compound & space group & case & method & result & experiment \\
\hline
RuTiBa2O6 & No. 123 & +1.5% (100) biaxial strain & PET-OMat-S (machine-learned potential) & E_strain 4.932 meV per atom; mean biaxial stress (tension positive) 3.930 GPa & - \\
Zn4ScNaN4 & No. 10 & - & r²SCAN & theoretical direct band gap 1.234 eV & - \\
ZrSSe & P3m1 & +1.2% uniaxial strain along [11-20] & PET-OMAD-S+D3(BJ) (machine-learned potential) & atomic volume 21.7 A^3/atom & - \\
PdCd & No. 221 & - & LDA & near-Fermi-level density of states (DOS, window half-width ≈ 0.2 eV) 0.378 states/eV per atom; mean Fermi speed 8.335 10⁵ m/s; C11 156.2 GPa; C12 158.1 GPa; C44 89.63 GPa & - \\
Nb2CN & No. 25 & -1% (100) biaxial strain & r²SCAN & near-Fermi-level density of states (DOS, window half-width ≈ 0.2 eV) 0.509 states/eV per atom; mean Fermi speed 3.870 10⁵ m/s; E_strain 4.914 meV per atom; mean biaxial stress (tension positive) -7.236 GPa & - \\
fcc Sr & - & - & GGA-PBEsol & lattice parameter along the a axis 5.911 Å; density 2.818 g/cc; average nearest-neighbor distance ⟨d_NN⟩ 4.180 Å; shortest Sr–X distance (X any atom) 4.180 Å & a = 6.084 Å (ccp, 298 K), density = 2.6 g/cm³ (α (fcc)) \\
ordered Mg0.5Zn0.5O & No. 156 & - & rigid-ion Morse (force field) & C44 40.83 GPa; isotropic Poisson ratio (VRH) 0.382; polycrystalline longitudinal elastic wave velocity v_l 6.484 km s⁻¹; transverse sound velocity v_t of the polycrystalline aggregate 2.837 km s⁻¹; Debye temperature derived from elastic moduli 418.5 K & - \\
Mo2BiTlO6 & No. 25 & +3% (100) biaxial strain & r²SCAN+rVV10 & d_max from O to its first coordination shell 2.257 Å; relative change in the (100) interplanar spacing -2.512 % & - \\
9R-BaGeO3 & R-3m & - & LDA & directionally averaged hole effective mass (harmonic mean) 1.623 m_0 & - \\
Ta5HfC6 & No. 164 & - & revPBE & theoretical band-gap energy 0.00 eV & - \\
ZrTe2 & No. 164 & +2% (0001) biaxial strain & LDA & atomic volume 29.4 A^3/atom & - \\
BaBr2 & No. 225 & in the unit cell of BaCl2 & GGA-PBEsol & isotropic Poisson ratio (VRH) 0.392; polycrystalline longitudinal elastic wave velocity v_l 3.660 km s⁻¹; transverse sound velocity v_t of the polycrystalline aggregate 1.543 km s⁻¹; Debye temperature derived from elastic moduli 164.6 K & - \\
NiPt2RuSi2 & No. 166 & - & GGA-PBE & theoretical band-gap energy 0.00 eV & - \\
gamma-CuI & - & external pressure of 2 GPa & GW (G₀W₀@PBE) & theoretical band-gap energy 1.83 eV & CuI (γ, F-43m) at ambient pressure: band gap = 3.1 eV (direct) \\
Sn2SSe3 & P-3m1 & -3% biaxial strain in the (0001) plane & PBE+D3(BJ) & E_strain 18.59 meV per atom; mean biaxial stress (tension positive) -4.189 GPa & - \\
W2Hf2N5 & No. 12 & - & optB88-vdW & near-Fermi-level density of states (DOS, window half-width ≈ 0.2 eV) 0.203 states/eV per atom & - \\
Au4OS & No. 215 & - & PBE+U & m_e* 0.45 m_0 & - \\
CoBa2Si2O7 & No. 113 & ↑↓↑↓ spin stacking of (100) planes & GGA-PBE & largest on-site spin moment 2.471 Bohr magnetons & - \\
Ag2Mg3P2S & No. 123 & - & r²SCAN+D4 & near-Fermi-level density of states (DOS, window half-width ≈ 0.2 eV) 0.342 states/eV per atom & - \\
galena (PbS) & Fm-3m & - & vdW-DF-cx & atomic volume 26.5 A^3/atom & volume = 26.15 Å³/atom (diffraction) \\
ordered Mg0.5Cd0.5CuO2 & No. 99 & external pressure of 2.5 GPa & r²SCAN+rVV10 & near-Fermi-level density of states (DOS, window half-width ≈ 0.2 eV) 0.233 states/eV per atom & - \\
TaLaMg2O6 & No. 12 & - & HSE06@PBE & theoretical band-gap energy 4.76 eV & - \\
MoSeTe & R3m & - & SevenNet-0+D3(BJ) (machine-learned potential) & B_0 53 GPa & - \\
ordered Mg0.25Cd0.5Zn0.25O & No. 8 & - & MACE-MPA-0+D3(BJ) (machine-learned potential) & atomic volume 14.2 A^3/atom & - \\